First-principles data

InB4N5 (Cm) / r2SCAN / atomic volume: 7.4 Å³ per atom
Hf4Al3 (P6/mmm), under +3% of biaxial strain in the (0001) plane / PBEsol / length of lattice vector a: 5.466 angstrom / cell length c: 5.280 angstrom; vs experiment: unstrained Hf4Al3 (P6/mmm): a = 5.334, c = 5.429 Å (powder)
NaBiZr2O6 (R3), S substituting for O (4-fold site), 1 in 18 / LDA / calculated maximum bandgap in the neighbourhood of the Fermi energy: 3.027 eV / calculated HOMO-LUMO gap: 3.027 eV
Sc3PdO (Cmcm), neutral Sc vacancy (14-fold site), 30-atom cell, from the pure elements / vdW-DF2 (remark: doubtful: it includes the strain energy of another functional's geometry) / ΔEf: 1.64 eV